Computed values

Within GGA-PBE, B2GaN2Sb [P3m1] is found to have a density of states within about 0.2 eV of the Fermi level of 0.152 states/eV per atom.
Within GGA-PBE, B2 W0.5Mo0.5 (biaxially strained by -0.75% in the (001) plane) is found to have a density of states within about 0.2 eV of the Fermi level of 0.523 states/eV per atom, an energy relative to the unstrained cell of 3.447 meV/atom and a mean in-plane stress, positive in tension of -4.109 GPa.
ordered W0.5Mo0.5Co3 [P-6m2] (-1% strain applied along the [11-20] axis) was studied in vdW-DF2, where its density of states within about 0.2 eV of the Fermi level equals 0.718 states/eV per atom, its spin polarisation near the Fermi level equals -12.25 % and its largest spin moment on one atom equals 0.377 μB.
δ′-niobium nitride (under 15 GPa) was studied in GGA-PBE, where its density of states within about 0.2 eV of the Fermi level equals 0.193 states/eV per atom, its mean Fermi velocity equals 4.807 10⁵ m/s, its Drude plasma energy (mean over directions) equals 3.485 eV, its Drude plasma energy (in the basal plane) equals 3.256 eV, its Drude plasma energy (along c) equals 3.901 eV and its resistivity times mean free path, ρλ (mean over directions) equals 20.85 10⁻¹⁶ Ω m². When NbN (Fm-3m) is measured, the plasma energy is 10.6 eV (film, ellipsometry) and the plasma energy is 7.17 eV (film, 295 K, Drude-Lorentz fit to published optical spectra).